Computed values

WTi₃O₈ (C222) (ε_biax = -3% in the (010) plane) was studied in PW91, where its highest spin moment of any atom equals 0.508 μB.
Within PBEsol, RbV₂O₅ (Pmmn) is found to have a highest spin moment of any atom of 0.539 μB.
Within HSE06, Sb₂CoNiO₆ (P4mm) is found to have a highest spin moment of any atom of 1.301 μB.
B2 MnPd (Pm-3m) (ε_biax = +1.5% in the (001) plane) was studied in PBEsol (remark: doubtful: the cells may differ in a second way, such as a distortion that only some of them made, so their differences needn't come from the stated change), where its highest spin moment of any atom equals 3.758 μB. Experimentally, unstrained MnPd (P4/mmm) has an ordered moment of 4.4 μB (for Mn, neutron diffraction).
lithium niobate-type TiFeO₃ was studied in PBE, where its highest spin moment of any atom equals 3.429 μB. When TiFeO3 (ilmenite, R-3) is measured, the ordered moment is 4 μB (for Fe).
Co₂ZnNb₂O₈ (C2/c) was studied in r²SCAN, where its highest spin moment of any atom equals 2.620 μB.
YMn₂O₄ (I4₁/a) was studied in r2SCAN+rVV10 (remark: not the ground state), where its highest spin moment of any atom equals 3.334 μB.
Within PBE, NbCrFe (Cm) is found to have a highest spin moment of any atom of 1.380 μB.
Within LDA, Ba₂TiRuO₆ (P4/mmm) (ε_biax = -1% in the (001) plane) (remark: doubtful) is found to have a highest spin moment of any atom of 0.000 μB.
Within SCAN, Rb₂Cu₂Cl₃Br₃ (Cm) (in the unit cell of Cs₂Cu₂Cl₃Br₃) is found to have a highest spin moment of any atom of 0.575 μB.
Within vdW-DF-C09, CrTaO4 (Pmn21) (spins ferromagnetic) is found to have a highest spin moment of any atom of 2.763 μB.
Within HSE06, a two-dimensional (2D) nanosheet of NdLaBr₄ (biaxially strained in plane by +6%) is found to have a highest spin moment of any atom of 3.641 μB.
Within PBE, Y₄Co₄CuP₈ (Amm2) is found to have a highest spin moment of any atom of 0.500 μB.
Within HSE06, breathing pyrochlore CuGaCr₄S₈ is found to have a highest spin moment of any atom of 3.057 μB. Experimentally, it has an ordered moment of 2.47 μB (for Cr, 2 K, powder neutron diffraction).
Within PBE+U, Na₃GdI₆ (C2) is found to have a highest spin moment of any atom of 6.870 μB.
Within AM05, Sr2HfMnO6 (P4/mmm) (started as P4/mmm) (remark: not the ground state) is found to have a highest spin moment of any atom of 2.624 μB.
A sheet of Cr2I2ClBr3 (-0.5% biaxial strain in its plane) was studied in SCAN, where its highest spin moment of any atom equals 3.017 μB.
Within LDA, CdCl2-type CoCl₂ is found to have a highest spin moment of any atom of 2.401 μB. In experiments on it, the ordered moment is 3.15 μB (for Co, 4.2 K).
Within PBE, CeOTe (P3m1) (ε_biax = +0.8% in the (11-20) plane) is found to have a highest spin moment of any atom of 0.153 μB, an E_strain of 0.306 meV atom⁻¹ and a mean in-plane stress (negative in compression) of 0.289 GPa.
Within PBE, Fe₅Ni (R-3m) (ε_biax = +0.8% in the (11-20) plane) is found to have a highest spin moment of any atom of 2.816 μB, an E_strain of 0.425 meV atom⁻¹ and a mean in-plane stress (negative in compression) of 0.642 GPa.
Na10EuCd12 (I-43m) was studied in PBE+U, where its highest spin moment of any atom equals 6.760 μB.
NaFeO2 (C2/m) was studied in PBEsol, where its highest spin moment of any atom equals 3.578 μB. Experiment gives NaFeO2 (β, Pna21) an ordered moment of 4.2 μB (for Fe, 290 K).
GdWO4Br (P-1) was studied in PBE+U, where its highest spin moment of any atom equals 6.840 μB.
HgV2P4O14 (P-1) (-3% biaxial strain in the (010) plane) was studied in AM05, where its highest spin moment of any atom equals 1.477 μB.
Sr3AgVO6 (R-3c) was studied in PBE+U, where its highest spin moment of any atom equals 0.000 μB.
La₂Mn₂O₃Se₂ (I4/mmm) (uniaxial [100] strain of -3%) was studied in MS2, where its highest spin moment of any atom equals 4.267 μB. Experiment gives unstrained La2Mn2O3Se2 (I4/mmm) an ordered moment of 4.15 μB (for Mn, at 6 K, by neutron powder diffraction).
Within PBEsol, RuNbO4 (P21/c) is found to have a highest spin moment of any atom of 0.214 μB.
Within revPBE, CrFeO3 (R32) is found to have a highest spin moment of any atom of 3.757 μB.
antiperovskite Fe₃NiN was studied in PBEsol (remark: doubtful: the result may have an error that comes from the set-up or the analysis), where its highest spin moment of any atom equals 2.116 μB.
Within r²SCAN, CaV₂GeO₆ (Cc) is found to have a highest spin moment of any atom of 2.020 μB.
Within r²SCAN, RbNa₂MnF₅ (P4/mbm) is found to have a highest spin moment of any atom of 4.530 μB.
Pt₃Ni₆Cu₃C₅ (P-62m) was studied in PBE, where its highest spin moment of any atom equals 0.000 μB.